First-principles data

r2SCAN+U predicts that monoclinic Fe3Pu(BO3)4 in C2, No. 5 has a volume of 10.2 Å3/atom.
r2SCAN+rVV10 predicts that C4H6O4Zn in P21/c has a volume of 9.9 Å3/atom. In experiments on C4H6O4Zn (P21/c), the volume is 11.04 Å³/atom (293 K, diffraction).
r2SCAN gives monoclinic Ag2W2O7 (silver ditungstate) in C2/m, No. 12 a volume of 15.9 Å3/atom. Measurements on Ag2W2O7 (P-1) find a volume of 13.88 Å³/atom (diffraction).
r2SCAN gives monoclinic Cs2Cu2Si8O19 in P2_1/m, No. 11 a volume of 16.0 Å3/atom.
r2SCAN predicts that rhombohedral Li3YSe3 in R-3, No. 148 has a volume of 22.1 Å3/atom.
r2SCAN predicts that tetragonal HfIr3Ga2 in P4/mmm, No. 123 has a volume of 14.9 Å3/atom.
r2SCAN predicts that rhombohedral CaSc3Au4 in R-3m, No. 166 has a volume of 20.3 Å3/atom.
r2SCAN+rVV10 gives triclinic AgIBr5 in P-1, No. 2 a volume of 33.9 Å3/atom.
r2SCAN gives orthorhombic RhPd3Sb2 in Ibam, No. 72 a volume of 17.8 Å3/atom.
r2SCAN gives NbRh4Pt4 in I4/mmm a volume of 14.7 Å3/atom.
r2SCAN+rVV10 predicts that rhombohedral Ac2IrTe in R-3m, No. 166 has a volume of 33.1 Å3/atom.
r2SCAN predicts that rhombohedral La2RhPt6B in R-3m, No. 166 has a volume of 18.6 Å3/atom.
r2SCAN predicts that orthorhombic Mg6Rh5Ga in Immm, No. 71 has a volume of 15.1 Å3/atom.
r2SCAN predicts that orthorhombic Fe3Co5 in Cmmm, No. 65 has a volume of 11.3 Å3/atom.
r2SCAN predicts that tetragonal CaRh2In2 in P4/mbm, No. 127 has a volume of 19.0 Å3/atom.
r2SCAN gives orthorhombic Sc2Mg3Cu2 in Cmmm, No. 65 a volume of 19.7 Å3/atom.